Formula  Space group  System  Functional  Formation energy per atom [eV per atom]  observed
wurtzite beryllium telluride  P63mc  -  r2SCAN  -0.5  -
LaNi4Al  Cmmm  -  r2SCAN  -0.4  LaNi4Al (P6/mmm): formation enthalpy = -246.8 kJ/mol (298 K)
Li2PbCl6  C2/m  -  r2SCAN+rVV10  -1.4  -
Cs5GdO4  P21  -  r2SCAN  -1.8  -
Pt2In3  P-3m1  -  r2SCAN+rVV10  -0.6  -
zinc sulfide (ZnS)  P42/mnm  -  r2SCAN+rVV10  -0.9  ZnS (zinc blende, F-43m): formation enthalpy = -49.2 kcal/mol (298 K)
Ba2MnFeO6  Amm2  -  r2SCAN+U  -2.3  -
Nb2HSe4  Pmma  -  r2SCAN  -0.9  -
ErFe2B2  I4/mmm  -  r2SCAN  -0.4  -
AcZrN2  P4/nmm  -  r2SCAN  -1.5  -
ordered Sc0.5Al0.5N  R-3m  -  r2SCAN  -1.7  -
Li3Ba4SiP2  Pm  -  r2SCAN  -0.8  -
NbVO5  Cm  -  r2SCAN+D4  -2.7  -
Ta2MoBeB5  C2  -  r2SCAN  -0.6  -
Ca3YNi6  P2/m  -  r2SCAN  -0.2  -
MgMnAu5Zn3  P63mc  -  r2SCAN  -0.3  -
Ta2Se3  P-6m2  no spin  r2SCAN+rVV10  -0.9  -
Sr2Mn2O5  Pbam  -  r2SCANh  -2.6  -
Li3Cu5Ge4O12  P2/m  -  r2SCAN  -1.5  -
In2HfI6  P21/c  -  r2SCAN+rVV10  -0.8  -
CaSbO2I  P21/m  -  r2SCAN  -2.0  -
ZrIn2  I41/amd  -  r2SCAN  -0.4  formation enthalpy = -114.6 kJ/mol (298 K, drop solution calorimetry in liquid aluminium)
SrSnWO5  Pnma  -  r2SCAN  -2.4  -
ScZrN2  R-3m  -  r2SCAN  -2.1  -
Gd5Ni3  P-1  -  r2SCAN  -0.2  -
Gd2Co3P4  P-4m2  -  r2SCAN  -1.0  -
Hg2CdCl6  P-31m  -  r2SCAN+rVV10  -1.0  -
CsAu4Sn5  P-6m2  -  PBE  -0.2  -
InBO2  Cmc21  -  r2SCAN+rVV10  -1.9  -
chalcopyrite cadmium germanium phosphide  -  -  r2SCAN+rVV10  -0.2  formation enthalpy = -97.2 kJ/mol
CsCuHfBr6  P1  -  r2SCAN+rVV10  -1.5  -
HfIr3B4  P63/m  -  r2SCAN  -0.6  -